First-principles data

- LaYTa2O8 (space group P2), W substituting for Ta (site 1 of 2), 1 in 4: DFT (PBE) unit-cell edge length a 5.244 angstrom, b-axis lattice constant 5.680 angstrom, cell parameter along the c axis 5.403 angstrom, doped-site bond distance d$_{avg}$, averaged over the 6 nearest neighbours 2.026 angstrom, per-atom volume change ΔV/V$_0$ -0.320 %
- YScSi$_2$O$_7$ (space group No. 5), Ga replacing Si ($\mathrm{Ga_{Si}}$), sublattice concentration 1/6: DFT (PBE) unit-cell edge length a 6.737 angstrom, b-axis lattice constant 8.864 angstrom, cell parameter along the c axis 4.795 angstrom, doped-site bond distance d$_{avg}$, averaged over the 4 nearest neighbours 1.841 angstrom, per-atom volume change ΔV/V$_0$ 2.290 %
- SnSe, sheet: DFT (PBEsol) unit-cell edge length a 4.234 angstrom, b-axis lattice constant 4.254 angstrom, average nearest-neighbor distance ⟨d$_{NN}$⟩ 2.692 angstrom, thickness between the outermost atoms 2.707 angstrom, average nearest-neighbor distance around Sn (CN = 5) 2.940 angstrom
- LuIn$_3$ (space group No. 221): DFT-LDA unit-cell edge length a 4.470 angstrom, theoretical density 9.659 g/cm3, average nearest-neighbor distance ⟨d$_{NN}$⟩ 3.161 angstrom, shortest interatomic contact 3.161 angstrom; vs measured: a = 4.553 Å (diffraction)
- Sc3InN4 (space group C2/m): DFT (PBEsol) unit-cell edge length a 10.56 angstrom, b-axis lattice constant 3.206 angstrom, cell parameter along the c axis 5.532 angstrom, theoretical density 5.497 g/cm3, average nearest-neighbor distance ⟨d$_{NN}$⟩ 2.221 angstrom, cell angle beta (conventional cell) 99.73 °
- W$_2$MoS$_3$Se$_3$, P replacing S ($\mathrm{P_{S}}$) (site 2 of 3) in a sheet, sublattice concentration 1/9: DFT (PBEsol) unit-cell edge length a 3.214 angstrom, b-axis lattice constant 16.67 angstrom, thickness between the outermost atoms 3.425 angstrom, doped-site bond distance d$_{avg}$, averaged over the 3 nearest neighbours 2.414 angstrom, relative variation of the area per atom 0.347 %
- BaLaGaO$_4$ (space group No. 107): DFT (PBE) unit-cell edge length a 3.971 angstrom, cell parameter along the c axis 12.99 angstrom, theoretical density 6.642 g/cm3, average nearest-neighbor distance ⟨d$_{NN}$⟩ 2.182 angstrom, shortest interatomic contact 1.989 angstrom
- HfGe$_2$SiO$_8$ (space group No. 47): DFT (PBEsol) unit-cell edge length a 2.914 angstrom, b-axis lattice constant 6.381 angstrom, cell parameter along the c axis 6.389 angstrom, theoretical density 6.707 g/cm3, average nearest-neighbor distance ⟨d$_{NN}$⟩ 1.875 angstrom, average nearest-neighbor distance around Ge (CN = 6) 1.916 angstrom
- Cu$_3$Al$_4$ (space group No. 12): DFT (PBE) unit-cell edge length a 8.822 angstrom, b-axis lattice constant 2.873 angstrom, cell parameter along the c axis 7.866 angstrom
- PbSbS$_2$Br (space group No. 12), P replacing S ($\mathrm{P_{S}}$) (4-fold site), sublattice concentration 1/12: r2SCAN meta-GGA unit-cell edge length a 13.86 angstrom, b-axis lattice constant 4.042 angstrom, cell parameter along the c axis 10.33 angstrom, doped-site bond distance d$_{avg}$, averaged over the 4 nearest neighbours 2.755 angstrom, per-atom volume change ΔV/V$_0$ -0.490 %
- ordered Ga$_{0.6}$Al$_{0.4}$P (space group No. 160): DFT (PBEsol) unit-cell edge length a 3.855 angstrom, cell parameter along the c axis 47.19 angstrom, theoretical density 3.429 g/cm3, average nearest-neighbor distance ⟨d$_{NN}$⟩ 2.358 angstrom, shortest interatomic contact 2.353 angstrom
- NbV (space group No. 65): DFT (PBE) unit-cell edge length a 3.206 angstrom, b-axis lattice constant 4.633 angstrom, cell parameter along the c axis 4.284 angstrom, theoretical density 7.507 g/cm3, average nearest-neighbor distance ⟨d$_{NN}$⟩ 2.676 angstrom, shortest interatomic contact 2.676 angstrom